{"compound": "CCsNS", "space_group": "Pnma", "system": "(1 0 0) surface, 12.3 Å film", "method": "r2SCAN meta-GGA", "calculated smallest direct gap [eV]": 4.893}
{"compound": "ordered CaSe0.75S0.25", "space_group": "Pm-3m", "method": "r2SCAN meta-GGA", "shear modulus (Hill average) [GPa]": 34.69, "Young's modulus (Hill average) [GPa]": 85.58, "energy of mixing from CaS and CaSe in the Fm-3m structure [meV/atom]": 12.05, "Poisson's ratio (Hill average)": 0.234, "longitudinal speed of sound in a polycrystal [km/s]": 5.338, "transverse speed of sound in a polycrystal [km/s]": 3.148}
{"compound": "ordered Sn0.25Ge0.375Si0.375", "space_group": "P3m1", "method": "DFT (PBEsol)", "bulk modulus [GPa]": 65}
{"compound": "CaMgMoO8W", "space_group": "I-4", "method": "r2SCAN meta-GGA", "remark": "doubtful: it includes the strain energy of another functional's geometry", "energy of formation [eV per atom]": -2.65}
{"compound": "hexagonal B2Re", "system": "Fe-for-Re substitution, 1 in 8", "method": "DFT (PBE)", "lattice constant a [Å]": 2.898, "lattice constant c [Å]": 7.431, "mean distance from the doped site to its 8 nearest neighbours [Å]": 2.215, "change in volume per atom [%]": -1.729}
{"compound": "AsFe2S2Sb", "space_group": "Pc", "system": "(0 1 0) surface, 5.8 Å film", "method": "DFT-LDA", "remark": "doubtful: it includes the strain energy of another functional's geometry", "surface energy [J/m²]": 1.32}
{"compound": "rock-salt CaSe", "space_group": "Fm-3m", "system": "Cu-for-Ca substitution, 1 in 16", "method": "mBJ", "calculated widest gap near the Fermi level [eV]": 2.723, "calculated gap between filled and empty levels [eV]": 0.000, "lab value": "undoped CaSe (Fm-3m): band gap = 3.85 eV"}
{"compound": "CdZn3S2Se2", "space_group": "P3m1", "system": "neutral Cd vacancy, 32-atom cell", "method": "DFT (PBEsol)", "calculated widest gap near the Fermi level [eV]": 1.155, "calculated gap between filled and empty levels [eV]": 0.000}
{"compound": "CoNiSi4", "space_group": "R-3m", "system": "In-for-Si substitution (10-fold site), 1 in 16", "method": "DFT-LDA", "density of states within about 0.4 eV of the Fermi level [states/eV per atom]": 0.226}
{"compound": "tetragonal FeZr2", "system": "Co-for-Fe substitution, 1 in 8", "method": "r2SCAN meta-GGA", "density of states within about 0.4 eV of the Fermi level [states/eV per atom]": 0.955}
{"compound": "Fe2MoTi", "space_group": "P4/mmm", "system": "(1 1 0) surface, 4.2 Å film", "method": "DFT (PBE)", "work function [eV]": 4.38}
{"compound": "L10 AuCu", "space_group": "P4/mmm", "system": "(1 1 0) surface, 8.0 Å film", "method": "DFT (PBE)", "remark": "doubtful: it includes the strain energy of another functional's geometry", "surface energy [J/m²]": 1.12}
{"compound": "Ge3H", "system": "nanosheet, with Br for the outermost H", "method": "r2SCAN+D3(BJ)", "ionization potential [eV]": 5.67}
{"compound": "InS", "space_group": "P63/mmc", "system": "sheet, 1 layer", "method": "PBE+D3(BJ)+SOC", "electron affinity [eV]": 4.56}
{"compound": "C4Nb3Zr", "space_group": "R-3m", "system": "neutral interstitial B, 32-atom cell", "method": "revTPSS", "density of states within about 0.4 eV of the Fermi level [states/eV per atom]": 0.319}
{"compound": "FeMnP2Te6", "space_group": "R3", "method": "DFT-LDA", "remark": "doubtful", "density of states at the Fermi level [states/eV per atom]": 0.908, "spin polarisation near the Fermi level [%]": -21.73, "largest spin moment on one atom [μB]": 2.628}
{"compound": "ordered In0.625Ga0.375Te0.25Se0.25S0.5", "space_group": "P3m1", "method": "PBE+D3(BJ)", "highest zone-centre vibration of the computed cell [cm⁻¹]": 276.3}
{"compound": "Hg2STe", "space_group": "P3m1", "system": "(11-20) surface, 4.4 Å film", "method": "DFT (PBEsol)", "calculated smallest direct gap [eV]": 1.584}
{"compound": "MoSeTe", "space_group": "C2/m", "system": "nanosheet, 2 layers", "method": "PBE+D3(BJ)", "calculated smallest direct gap [eV]": 1.036}
{"compound": "Cu2HfP2", "space_group": "P-3m1", "method": "DFT (PBEsol)", "lattice constant a [Å]": 3.760, "lattice constant c [Å]": 6.065, "lab value": "a = 3.799, c = 6.16 Å (powder)"}
{"compound": "AlBP2", "space_group": "P-4m2", "method": "HSE06@PBE", "calculated band gap [eV]": 1.44}
{"compound": "CNTiV", "space_group": "P4/mmm", "system": "(1 1 0) surface, 10.4 Å film", "method": "r2SCAN+rVV10", "remark": "doubtful: it includes the strain energy of another functional's geometry", "surface energy [J/m²]": 1.78}
{"compound": "Br2NbSSe", "space_group": "C2/m", "system": "nanosheet, 2 layers", "method": "r2SCAN+D3(BJ)", "remark": "doubtful", "hole mass (harmonic mean over directions) [m_e]": 3.692}
{"compound": "CSi9", "space_group": "Imm2", "method": "MACE-MPA-0 (machine-learned potential)", "lowest optical phonon at the zone centre (negative if imaginary) [cm⁻¹]": 108.8}
{"compound": "delta-NTi", "system": "neutral interstitial N, 32-atom cell, N-rich", "method": "r2SCAN meta-GGA", "defect formation energy [eV]": 4.70}
{"compound": "Fe2P", "space_group": "P4/nmm", "system": "Mn substituting for Fe (13-fold site), 25% Mn", "method": "TPSS", "density of states within about 0.4 eV of the Fermi level [states/eV per atom]": 0.823, "spin polarisation near the Fermi level [%]": -46.47, "net spin moment of the cell [μB]": 6.765, "largest spin moment on one atom [μB]": 2.893}
{"compound": "AuRb", "space_group": "Pm-3m", "method": "DFT-LDA", "calculated band gap [eV]": 0.00}
{"compound": "H-phase AlNTi2", "system": "neutral interstitial O, 32-atom cell", "method": "vdW-DF-C09", "density of states within about 0.4 eV of the Fermi level [states/eV per atom]": 0.428}
{"compound": "tetragonal γ-AlLiO2", "system": "neutral Li-on-Al antisite, 32-atom cell", "method": "DFT (PBEsol)", "calculated widest gap near the Fermi level [eV]": 4.470, "calculated gap between filled and empty levels [eV]": 0.028}
{"compound": "AsFeNa", "space_group": "P4/nmm", "method": "DFT (PBEsol)", "density of states within about 0.2 eV of the Fermi level [states/eV per atom]": 0.501}
{"compound": "IrO2", "space_group": "P4_2/mnm", "system": "neutral vacancy on the Ir sublattice, 24-atom cell, O-rich", "method": "SevenNet-l3i5 (machine-learned potential)", "defect formation energy [eV]": 0.74}
{"compound": "LiZn3", "space_group": "P6_3/mmc", "system": "(0001) surface, 6.6 Å film", "method": "r2SCAN meta-GGA", "remark": "doubtful: it includes the strain energy of another functional's geometry", "surface energy [J/m²]": 0.97}